Simulation summary

Compound & Symmetry & Case & Method & Computed maximum gap around the Fermi energy [eV] & Computed gap between the highest occupied and lowest unoccupied levels [eV] & measured \\
\hline
AlGa$_7$P$_8$ & Cm & neutral lithium in an interstitial position, supercell of 32 atoms & EV93 & 0.953 & 0.000 & - \\
NiO & R$\bar{3}$m & arsenic atom occupying an oxygen lattice site, on 1 of 14 sublattice sites & DFT-HSE06 & 2.131 & 0.000 & undoped NiO (R-3m): band gap = 4.0 eV (powder, O K-edge x-ray emission and absorption) \\